C15 Pt2La (Fd-3m) by DFT (r2SCAN) => V/N 20 A^3/atom [experiment: volume = 19.43 Å³/atom (diffraction)]
FeCuCl$_{4}$, isolated sheet, +0.5% biaxial strain in its plane by DFT (PBEsol) => density of states N(E) averaged over approximately E$_{F}$ ± 0.2 eV 0.528 states/eV per atom, spin polarisation in the vicinity of the Fermi level -94.32 %, maximum site-projected spin moment 3.616 μ_B, energy relative to the unstrained structure 0.013 meV/atom, average in-plane stress (tensile positive) 0.235 N/m
tetragonal NiPt$_{2}$Fe (P4/mmm) by MS2 => density of states N(E) averaged over approximately E$_{F}$ ± 0.2 eV 0.631 states/eV per atom, avg. Fermi velocity v$_{F}$ 4.341 10⁵ m/s, spin polarisation in the vicinity of the Fermi level -54.87 %, maximum site-projected spin moment 3.288 μ_B
BaSrO2 (R-3m), -3.6% biaxial strain in the (11-20) plane by BLYP => theoretical E$_{g}$ (direct) 2.427 eV